Formula; Symmetry; System; Method; Remark; Result; lab value
intermetallic Au₄InBi; R3, rhombohedral; -4.5% biaxial strain in (0001), no Poisson relaxation; PBEsol; doubtful; total energy per atom referenced to zero strain 75.22 meV per atom; -
CsNaCd₈As₆ (cesium sodium cadmium arsenide); Pmmm, orthorhombic; -; MACE-MPA-0 (machine-learned potential); -; lowest zone-centre optic mode frequency (negative when imaginary) -73.68 cm-1; -
HfTi3Si4; Pmn21; -1% biaxial strain in the (001) plane; PET-MAD-S 1.6 (machine-learned potential); -; "total energy per atom referenced to zero strain 2.960 meV per atom; average in-plane normal stress (+ tensile, − compressive) -3.143 GPa"; -
B5N2P3; Imm2; +2% biaxial strain in the (010) plane; PBEsol; -; calculated band-gap energy 0.59 eV; -
CdHgTe₂ (cadmium mercury telluride); P-4m2, tetragonal; uniaxial strain ε = +2% along [100]; PBEsol; without LO-TO splitting; maximum zone-center phonon frequency (no LO-TO splitting) 147 cm-1; -
CsRe₂O₆ (cesium rhenium oxide); Fd-3m, cubic; -; PBEsol; -; formation energy from the elements -1.69 eV/atom; -
fcc Co; -; -; SCAN; -; net spin moment 1.80 μ_B/atom; saturation moment per atom = 1.7 μB (fcc, bulk phase value)
SnSSe; -; sheet; LDA; without LO-TO splitting; maximum zone-center phonon frequency (no LO-TO splitting) 341 cm-1; -
ZnSiN₂; P3m1, trigonal; -; PBEsol; -; calculated min. direct gap 0.718 eV; -
monoclinic HfO₂; -; -; r2SCAN; -; average volume per atom 11.4 Å³/atom; volume = 11.53 Å³/atom (diffraction)
WMoS₄ (tungsten molybdenum sulfide); P-6m2, hexagonal; ε_biax = -2.4% in the (0001) plane; HSE06@PBE; -; calculated band-gap energy 1.35 eV; unstrained WMoS4 (alloy, P63/mmc): band gap = 1.4 eV (photoluminescence at ambient conditions)
NbTaN₂ (niobium tantalum nitride); P-3m1, trigonal; -; PBE; -; "elastic stiffness constant C13 143.5 GPa; elastic stiffness constant C33 776.6 GPa; elastic stiffness constant C44 257.7 GPa; Hill-averaged Poisson ratio 0.245; longitudinal sound velocity vl (polycrystalline) 7.064 km/s; transverse acoustic velocity vT in polycrystalline form 4.106 km/s"; -
MgCdZn2O4; Amm2; +0.75% uniaxial strain along [010]; r2SCAN+D3(BJ); -; "hole effective mass (harmonic mean over directions) 0.676 m_0; total energy per atom referenced to zero strain 0.214 meV per atom; axial stress under uniaxial loading (tensile positive) 0.751 GPa"; -
ZrSi (zirconium silicide); Cmmm, orthorhombic; lattice parameters set to TiSi values; PET-OMat-S (machine-learned potential); without LO-TO splitting; maximum zone-center phonon frequency (no LO-TO splitting) 444 cm-1; -
BaSrRu₂O₆ (barium strontium ruthenium oxide); Imm2, orthorhombic; -; PW91; -; net spin moment 0.34 μ_B/atom; -
Mg2MnPt5B2; P4/mbm; -; PBE; -; "a 9.310 angstrom; cell parameter along the c axis 3.217 angstrom"; -